First-principles data

Crystal & Space group & Case & Functional & Remark & Result & lab value \\
\hline
zincblende ZnTe & - & - & WC & - & volume 28.8 Å3/atom & volume = 28.22 Å³/atom (diffraction) \\
RuNiBr6 & - & sheet & DFT (PBE) & - & total magnetic moment per atom 0.00 μB per atom & - \\
VGaAg2Te4 & I-4, #82 & +3% strain along the [001] axis, no transverse cell relaxation & BLYP & - & maximum spin magnetic moment on a single atom 2.101 μ_B; E_strained − E_unstrained 4.251 meV/atom; σ_uniaxial (tensile > 0) 1.332 GPa & - \\
WK2Cl6 & Fm-3m, #225 & - & revPBE+SOC & - & density of states at the Fermi energy 1.683 states/eV per atom & - \\
LiCaAlF6 & P-31c & - & HSE06 hybrid DFT & - & calculated min. direct gap 9.945 eV & optical gap = 11.07 eV (VUV absorption edge at 112 nm) \\
PtLiF6 & R-3, #148 & - & AM05 & - & density of states within about 0.2 eV of the Fermi energy 0.931 states/eV per atom & - \\
Fe3Mn & P-6m2, #187 & - & SevenNet-l3i5 (machine-learned potential) & - & total energy with respect to the Cmmm structure -74.02 meV/atom & - \\
NbSSe & R3m, #160 & with the lattice vectors of ReSSe & PBE+D3(BJ) & - & avg. NN distance rNN 2.471 Å; average Nb-site bond length (6 nearest neighbors) 2.495 Å & - \\
Al2In3P3As2 & Imm2, #44 & with the lattice vectors of Ga3Al2P3As2 & DFT (PBEsol) & - & avg. NN distance rNN 2.357 Å; average In-site bond length (4 nearest neighbors) 2.452 Å & - \\
hexagonal Gd2O3 & - & - & rigid-ion Morse (force field) & without LO-TO splitting & top zone-centre optical mode 496 cm⁻¹ & Gd2O3 (Ia-3): highest zone-centre phonon = 569 cm⁻¹ (powder, Raman) \\
Ti3TaO8 & C222, #21 & - & DFT-LDA & doubtful & density of states within about 0.4 eV of the Fermi energy 0.377 states/eV per atom; near-EF spin polarization 9.02 % & - \\
Al2GaSb3 & P3m1, #156 & - & DFT (PBEsol) & - & G_Hill 29.53 GPa; Hill Young's modulus EH 74.75 GPa; second-order elastic constant C11 97.76 GPa; second-order elastic constant C12 33.74 GPa; second-order elastic constant C13 28.09 GPa & - \\
Fe2LiNaP2 & P4mm, #99 & under biaxial strain of -1% in the (001) plane & DFT (PBEsol) & - & density of states within about 0.2 eV of the Fermi energy 0.462 states/eV per atom; E_strained − E_unstrained 1.744 meV/atom; average in-plane stress (tensile positive) -1.844 GPa & - \\
Co3PdSi4 & R3, #146 & - & DFT (PBE) & - & density of states within about 0.2 eV of the Fermi energy 0.434 states/eV per atom; G_Hill 83.04 GPa; Hill Young's modulus EH 218.7 GPa; second-order elastic constant C11 312.0 GPa; second-order elastic constant C12 138.4 GPa; second-order elastic constant C13 141.0 GPa & - \\
Ti2SrBaO6 & Amm2, #38 & under biaxial strain of -1.2% in the (001) plane & DFT (PBEsol) & - & E_strained − E_unstrained 4.150 meV/atom; average in-plane stress (tensile positive) -4.632 GPa & - \\
YScLa2O6 & P2_1/c, #14 & - & r2SCANh & - & calculated bandgap 5.81 eV & - \\